Ni4Ag [R-3m], on the lattice of Pd4Ag
functional: PBEsol+SOC
net magnetic moment μ: 0.53 μB/atom

KBe2BO3F2 [R32]
functional: mBEEF
V/N: 11.9 A^3/atom
experiment: volume 11.78 Å³/atom (diffraction)

BaZnIn3 [I4mm]
functional: vdW-DF2
V/N: 32.4 A^3/atom

Cs2NbF4 [I4/mmm]
functional: r²SCAN-L
electronic DOS in a window of about ±0.2 eV centered on the Fermi energy: 0.875 states/eV per atom

Y3PdZn2 [P4/mmm]
functional: DFT-r2SCAN
V/N: 22.2 A^3/atom

alpha-WB
functional: DFT-HSE06
electronic DOS in a window of about ±0.2 eV centered on the Fermi energy: 0.246 states/eV per atom

SrAg3Ga [I4mm]
functional: MS1
calculated bandgap: 0.00 eV

ZnIr2Te4 [Fd-3m]
functional: DFT-HSE06
calculated bandgap: 1.06 eV

Ta2MoSi6 [C222]
functional: DFT-PBEsol
B_0: 203 GPa

half-Heusler TiIrAs [F-43m]
functional: DFT-r2SCAN
softest optical mode frequency at q = 0 (negative if unstable): 200.5 cm⁻¹

Hg4SiGe3Te4 [P3m1], -2.25% biaxial strain in the (0001) plane, other dimensions held
functional: DFT-PBEsol
electronic DOS in a window of about ±0.4 eV centered on the Fermi energy: 0.325 states/eV per atom
half-trace of the in-plane stress tensor (compression negative): -2.173 GPa

CdMgSSe [Cm]
functional: evGW0@r²SCAN
calculated direct gap E_g,dir: 3.163 eV